CsAuSe [Cmcm] | GGA-PBEsol | atomic volume 35.1 Å³/atom [experiment: volume 35.34 Å³/atom (diffraction)]